First-principles data

Calculations on Lu2Si2O7 (P21/m) with TASK yield a calculated widest gap in the density of states around EF of 7.492 eV and a calculated gap between the highest occupied and lowest unoccupied levels of 7.492 eV. In the lab, Lu2Si2O7 (C2/m) shows an optical gap of 7.15 eV (10 K, exciton peak in synchrotron VUV luminescence excitation).

Calculations on the (11-20) surface of In4PAs3 (R-3m) (5.9 Å film) with DFT-PBEsol yield an E_vac − EF of 4.62 eV.

With DFT-PBEsol, we obtain for a slab cut parallel to the (100) plane of BaPdInSn2 (slab thickness of about 10 Å, surface indexed in the ordered cell) an E_vac − EF of 3.64 eV.

Calculations on the (11-20) surface of SnGe3C2 (P3m1) (5.4 Å thick layer) with DFT (r2SCAN) yield a mean nearest-neighbour (NN) spacing of 1.928 angstrom, a geometric slab thickness excluding atomic radii of 4.091 angstrom and a min. internuclear distance of 1.489 angstrom.

Calculations on the (100) surface of Pt8In (I4/mmm) (8.4 Å film) with hybrid DFT (HSE06) (remark: doubtful: it includes the strain energy of another functional's geometry) yield a surface energy σ of 2.07 J/m2.

With vdW-DF2, we obtain for Ni replacing Cu (Ni_Cu) in PtAgCu2 (I4/mmm) (1 in every 16 substituted) (remark: doubtful: it includes the strain energy of another functional's geometry) an energy of substitution of 0.36 eV.

Calculations on the (100) surface of Sc5SbTe4 (I4/m) (9.2 Å thick layer) with DFT (r2SCAN) yield a mean nearest-neighbour (NN) spacing of 2.808 angstrom, a geometric slab thickness excluding atomic radii of 8.706 angstrom and a min. internuclear distance of 2.731 angstrom.

With DFT-PBEsol, we obtain for the (100) surface of Rb2CuTaS4 (Fddd) (5.5 Å thick layer) a surface energy σ of 0.99 J/m2.

Calculations on the (001) surface of iridium diboride (Pmmn) (8.0 Å thick layer) with MS-PBEl yield an E_vac − EF of 4.22 eV.

Calculations on a 2D sheet of nickel chloride (P63mc) (3L) with DFT (LDA) yield a net magnetic moment μ of 0.67 μB/atom.

Calculations on the (101) surface of Mg5LaAg4 (P4/mmm) (9.7 Å film) with HISS yield a near-Fermi-level density of states (DOS, window half-width ≈ 0.2 eV) of 0.438 states/eV per atom.

Calculations on D022 tantalum trialuminide (I4/mmm) with DFT (r2SCAN) yield a near-Fermi-level density of states (DOS, window half-width ≈ 0.4 eV) of 0.164 states/eV per atom.

Calculations on the (001) surface of La2Au (Pnma) (9.4 Å thick layer) with SG4 yield an E_vac − EF of 2.43 eV.

With r²SCAN+rVV10, we obtain for In replacing Ti (In_Ti) (site 1 of 2) in NbTi2Si3C6 (P3m1) (1 in every 6 substituted) an energy of substitution of 2.26 eV.

With DFT (r2SCAN), we obtain for the (11-20) surface of Co3Ni2 (R-3m) (3.7 Å thick layer) a near-Fermi-level density of states (DOS, window half-width ≈ 0.2 eV) of 0.915 states/eV per atom, a DOS spin polarization near EF of -63.42 % and a max. atomic spin moment ms of 2.134 Bohr magnetons.

Calculations on Zr2Ta2WC5 (Cm) with optB88-vdW yield a near-Fermi-level density of states (DOS, window half-width ≈ 0.4 eV) of 0.301 states/eV per atom.

With r²SCAN+rVV10, we obtain for a neutral Co-on-Ni antisite defect (Co_Ni) in CoNi2Ga6 (P-3m1) (36-atom supercell) a near-Fermi-level density of states (DOS, window half-width ≈ 0.4 eV) of 0.492 states/eV per atom.

Calculations on the (11-20) surface of Ru2NiCu5 (P3m1) (5.1 Å film) with HISS yield a calculated VBM–CBM gap of 0.00 eV.

With optB88-vdW, we obtain for Rh3In4 (R-3m) (remark: doubtful: it includes the strain energy of another functional's geometry) a heat of formation of -0.30 eV atom⁻¹.

Calculations on the (100) surface of PdAg4Sn (C2/m) (8.6 Å thick layer) with DFT (r2SCAN) (remark: doubtful) yield an E_vac − EF of 4.23 eV.

Calculations on a 2D sheet of SnSSe (P63mc) (2L) with PBE0@PBE (remark: doubtful) yield an E_vac − E_VBM of 7.25 eV.

With hybrid DFT (HSE06), we obtain for RuIrCu3Al5 (Cm) a near-Fermi-level density of states (DOS, window half-width ≈ 0.4 eV) of 0.255 states/eV per atom and a mixing energy relative to Ir2Cu3Al5 and Ru2Cu3Al5 in the C2/m structure of 4.369 meV atom⁻¹.

With DFT-PBEsol, we obtain for the (11-20) surface of Ti2Fe3Sb2 (R3m) (6.3 Å thick layer) an E_vac − EF of 4.26 eV.

With hybrid DFT (HSE06), we obtain for B replacing Te (B_Te) in 1T-palladium ditelluride (1 in every 18 substituted) a near-Fermi-level density of states (DOS, window half-width ≈ 0.4 eV) of 0.361 states/eV per atom.